Calculated properties

Compound, Space group, System, Theory, Remark, net magnetization [μB/atom], experiment
HfV2O6, C2, -, DFT-PBE, -, 0.22, -
CoAu2Cu, C2/m, -, DFT-PBE, -, 0.43, -
MgGe₂TiTe₅, P3m1, -, DFT (LDA), -, 0.00, -
CoNiCuAl₃, Pm, -2.25% (010) biaxial strain, WC, -, 0.08, -
Sr₂RuNbO₆, I4/m, -, DFT-PBEsol, -, 0.10, -
VNbO₄, P2₁/c, ferromagnetic order, DFT (r2SCAN), -, 0.33, -
ZnFe₂O₄, I4₁/amd, keeping the CdFe₂O₄ lattice, PBE0, -, 0.00, -
MnCuCd₂, P4/mmm, +2.4% (001) biaxial strain, DFT (r2SCAN), -, 1.02, -
TaMnB₂, Amm2, "+1.5% equibiaxial strain in (010), other strain components zero", DFT (r2SCAN), -, 0.57, -
FePO₄-II, -, -, DFT-PBEsol, -, 0.80, -
FeAg₁₂Cd₃, Pmm2, -, DFT-PBE, -, 0.19, -
CaY2CrO6, R-3, -, BLYP, -, 0.20, -
Co₃Fe, Pm3̄m, -, revPBE, -, 1.89, -
nickeline (NiAs), -, keeping the MnAs lattice, WC, -, 0.00, -
GdB6, Pm-3m, at 2.5 GPa, SCAN, -, 1.00, -
MoO₂, Fm3̄m, keeping the RhO₂ lattice, WC, -, 0.66, -
antiperovskite Co₃SnC, -, +2.4% (001) biaxial strain, DFT (r2SCAN), -, 0.60, -
VCuBr2F, P2/m, at 2.5 GPa, DFT-PBEsol, -, 0.60, -
DyNbS₄, I4̄m2, under an applied pressure of 3 GPa, DFT (LDA), -, 0.85, -
MnFeB2, P21/m, +1% biaxial strain in the (001) plane, DFT-PBE, -, 0.76, "unstrained MnFeB2 (alloy, Pnma): saturation moment per atom = 0.6816 μB (magnetometry)"
Mn₆RuPtC₂, P4/mmm, -, DFT-PBEsol, doubtful, 0.77, -
MnFe₂Pd₂Ni₇, P4mm, -, DFT-PBEsol, -, 1.18, -
VTaSe₄, P6̄m2, -2% (0001) biaxial strain, DFT (r2SCAN), -, 0.16, -
La₈MnGa₃, P6₃mc, -, DFT-PBE, -, 0.00, -
CdMnCl₄, -, "nanosheet, uniaxially strained in-plane by -1%, normal to a shortest lattice vector", DFT-PBEsol, -, 0.83, -
Rb₂RuHgF₆, Fm3̄m, -, vdW-DF-cx, -, 0.20, -
NiPd, R-3m, -, DFT (LDA), -, 0.51, -
CsRbMnF₄, Pna2₁, -, PBE+U, -, 0.00, -
L10 FePd, -, -, DFT-PBEsol, -, 1.65, "Fe0.5Pd0.5 (alloy, Fm-3m): saturation moment per atom = 1.586 μB"
CrWN₂, R3̄m, keeping the CrNbN₂ lattice, DFT (LDA), -, 0.46, -
NaLiNi₄O₆, P3̄m1, -, DFT-PBEsol, -, 0.50, -
Zr2V3N5, R-3m, on the lattice of Zr2Nb3N5, DFT-PBEsol, doubtful, 0.12, -